DFT results

BaCaPb [#194] by r²SCAN -> mass per unit volume 5.57 g cm⁻³, signed distance to the hull of all other phases (positive above) 89 meV per atom, cohesive energy (E_coh) 3.01 eV per atom, density of states at the Fermi level 0.08 per eV per atom
rock salt MgS [#225] by r2SCAN+rVV10, harmonic -> lowest zone-centre optical mode frequency calculated with r2SCAN (negative if imaginary) 244 cm⁻¹, maximum Γ-point phonon frequency ω_max (r²SCAN, no non-analytic term correction) 244 cm⁻¹, lowest wavenumber of the cell-doubling phonons calculated with r2SCAN (negative if imaginary) 136 cm⁻¹, frequency of the leading phonon instability in r²SCAN (negative, 0 if no mode is unstable) 0 cm⁻¹, ω_max (r2SCAN) 411 cm⁻¹, r²SCAN mean phonon frequency 231 cm⁻¹ [measured: highest zone-centre phonon = 240 cm⁻¹ (infrared spectroscopy)]
Mn6SiBC2 [#38] by r²SCAN -> formation enthalpy -0.20 eV per atom
Nb3Os5Si4 [#6] by GGA-PBE -> magnetic moment per atom 0.00 Bohr magnetons per atom
RbBeSb [#12] by r2SCAN+rVV10 -> magnetic moment per atom 0.00 Bohr magnetons per atom
V4O7 [#82] by GGA-PBE -> magnetic moment per atom 0.00 Bohr magnetons per atom
W2ReCo [P42/mmc] by r²SCAN -> magnetic moment per atom 0.43 Bohr magnetons per atom
ThU2O6 [#71] by r²SCAN -> mass per unit volume 10.61 g cm⁻³, cohesive energy (E_coh) 7.60 eV per atom
Ca2CrOsO6 [#148] by r²SCAN -> calculated minimum direct band gap 1.31 eV
NaMnO2 [#141] by a study of an altermagnet's splitting in HSE06 (with r2SCAN+U's k-mesh correction) (remark: from a coarse k-mesh) -> HSE06 mean altermagnetic band splitting 0.081 eV
BaWO4 [I-42m] by r²SCAN -> formation enthalpy -2.79 eV per atom [measured: BaWO4 (tetragonal, I41/a): formation enthalpy = -1634 kJ/mol]
ordered LaOBr0.75Cl0.25 [#38] by HSE06 -> formation enthalpy -3.20 eV per atom